{"compound": "triclinic Mg2N4SiZn2", "space_group": "P-1, No. 2", "system": "no spin", "method": "r2SCAN", "crystal density [g/cm3]": 4.31, "atomization energy per atom [eV per atom]": 4.02}
{"compound": "triclinic C2Cu4MnS2", "space_group": "P-1, No. 2", "method": "r2SCAN+rVV10", "crystal density [g/cm3]": 5.09, "formation energy ΔEcp relative to the most competing phases [meV/atom]": 74, "atomization energy per atom [eV per atom]": 4.86, "density of states at the Fermi level [per eV per atom]": 0.27}
{"compound": "Cu2HfO5", "space_group": "P1", "method": "r2SCAN", "calculated energy band gap [eV]": 0.00}
{"compound": "orthorhombic Gd2O5Zn2", "space_group": "Pbcn, No. 60", "method": "r2SCAN", "calculated energy band gap [eV]": 2.60}
{"compound": "Ca2SnS4", "space_group": "I-4", "method": "r2SCAN+rVV10", "total magnetic moment per atom [Bohr magnetons per atom]": 0.00}
{"compound": "orthorhombic AsB6", "space_group": "Cmcm, No. 63", "method": "r2SCAN", "calculated energy band gap [eV]": 3.11, "measured": "AsB6 (R-3m): band gap = 3.47 eV (0 K, photoluminescence at 8-294 K)"}
{"compound": "LaMg3InAs4", "space_group": "P2/m", "method": "r2SCAN+rVV10", "ΔEf [eV per atom]": -0.89}
{"compound": "monoclinic AgCoF5", "space_group": "C2/c, No. 15", "method": "r2SCAN+U", "bulk modulus [GPa]": 34}
{"compound": "monoclinic FeO6Si2", "space_group": "C2/c, No. 15", "system": "carriers: electrons", "method": "HSE06", "remark": "without spin-orbit coupling", "HSE06 electron effective mass along the lightest direction [m_0]": 18.24, "assured HSE06 electron DOS effective mass [m_0]": 12.87, "electron complexity factor (HSE06)": 0.8, "assured electron complexity factor (HSE06)": 0.8, "smallest HSE06 direct gap between the first and second conduction bands near the band edge [eV]": 0.00, "smallest HSE06 direct gap between the first and second conduction bands near the band edge (up to 5 eV) [eV]": 0.00}
{"compound": "trigonal BeO6V2", "space_group": "P3212, No. 153", "system": "(11-21) slab", "method": "r2SCAN", "surface energy [J m⁻²]": 0.85}
{"compound": "trigonal AsBrNiZn", "space_group": "P-3m1, No. 164", "method": "r2SCAN+rVV10", "cell volume per atom [Å3/atom]": 18.4}
{"compound": "Ti5W", "space_group": "Cmmm", "method": "r2SCAN", "cell volume per atom [Å3/atom]": 17.0}
{"compound": "orthorhombic Fe3Sc2Si3", "space_group": "Cmmm, No. 65", "method": "r2SCAN", "crystal density [g/cm3]": 4.79, "formation energy ΔEcp relative to the most competing phases [meV/atom]": 40, "atomization energy per atom [eV per atom]": 5.05, "density of states at the Fermi level [per eV per atom]": 0.46}
{"compound": "monoclinic ErHOSe", "space_group": "C2/m, No. 12", "method": "r2SCAN+rVV10", "cell volume per atom [Å3/atom]": 15.6}
{"compound": "rhombohedral Ba6F14Mg", "space_group": "R-3, No. 148", "method": "r2SCAN", "cell volume per atom [Å3/atom]": 18.4}
{"compound": "cubic BNi2Pd6", "space_group": "Fm-3m, No. 225", "system": "u: 5.0, double counting: fixed, bands: pbesol, kelvin: 600", "method": "PBEsol+DMFT at 600 K with U = 5 eV and a fixed double counting, paramagnetic", "DMFT bandgap Eg in the PM phase [eV]": 0.0, "DFT+DMFT mass enhancement factor": 2.30, "γ_DMFT per f.u. [mJ/(mol K²)]": 60.5, "largest screened local moment along one axis from paramagnetic DMFT [Bohr magnetons]": 0.70, "largest equal-time local moment ⟨m_z²⟩^(1/2) from dynamical mean-field theory (DMFT) [Bohr magnetons]": 1.11}
{"compound": "PdB", "space_group": "P1", "method": "r2SCAN", "cell volume per atom [Å3/atom]": 11.4}
{"compound": "Ni17Ge4Se4", "space_group": "P4mm", "method": "r2SCAN+rVV10", "remark": "the magnetic order is undecided", "total magnetic moment per atom [Bohr magnetons per atom]": 0.03}
{"compound": "V3Mn2Fe", "space_group": "P-3m1", "system": "temperature: 300, mass of: V, mass: 100.0", "method": "Boltzmann equation in r2SCAN, with V's mass set to 100", "remark": "without scattering by electrons or spins; metallic, and in good metals electrons carry most of the heat; the lattice part leaves out scattering by electrons, so may be too high", "b-axis lattice thermal conductivity at 300 K (BTE, r2SCAN) with the atomic mass of one element changed [W/mK]": 57.01, "c-axis lattice thermal conductivity at 300 K from the Boltzmann transport equation in r2SCAN with the atomic mass of one element altered [W/mK]": 57.82}
{"compound": "orthorhombic Na2SnSr", "space_group": "Pmmn, No. 59", "system": "(011) slab", "method": "r2SCAN", "surface energy [J m⁻²]": 0.35}
{"compound": "trigonal Al4Cr4NbV3", "space_group": "P-3m1, No. 164", "system": "(11-21) slab", "method": "r2SCAN", "surface energy [J m⁻²]": 2.26}
{"compound": "orthorhombic MoO3Y", "space_group": "Pnma, No. 62", "method": "r2SCAN+U", "ΔEf [eV per atom]": -2.96}
{"compound": "monoclinic GaMn3Pd2", "space_group": "C2/m, No. 12", "method": "r2SCAN", "energy gain ΔE of the spin-spiral (SS) state vs. the lowest collinear state [meV per magnetic atom]": 0.0, "spin-spiral rotation angle per unit length [° per nm]": 0, "angle away from parallel or antiparallel alignment for the spiral's nearest rotating spins [°]": 0.00}
{"compound": "triclinic Na4SSe4W", "space_group": "P-1, No. 2", "method": "r2SCAN", "calculated smallest direct band-gap energy Eg,dir [eV]": 1.01}